## Cl1 Li1 O2 in #63
r²SCAN+rVV10 results
volume per atom: 13 Å^3/atom
expt.: Cl1 Li1 O2 (P42/ncm): volume = 14.35 Å³/atom (293 K, diffraction)

## Nb2 Pd1 Ti3 in #123
PET-MAD-S 1.6 (machine-learned potential) results
volume per atom: 17 Å^3/atom